First-principles data

PET-OMat-S (machine-learned potential) predicts that wurtzite MgS (space group P6₃mc) (+0.8% (0001) biaxial strain) has a volume of 23 Å³/atom. Experiment gives unstrained MgS (Fm-3m) a volume of 17.61 Å³/atom (diffraction).

r2SCAN+rVV10 predicts that B2NP (space group P-6m2) has a volume of 13 Å³/atom.

GGA-PBEsol gives monoclinic TaNb₂N₃ (space group P2₁/m) (+2% [001] uniaxial strain) a volume of 11 Å³/atom.

GGA-PBEsol predicts that zinc-blende GaN (space group F-43m) (+2% biaxial strain in the (001) plane) has a volume of 12 Å³/atom. Experiment gives unstrained GaN (P63mc) a volume of 11.52 Å³/atom (diffraction).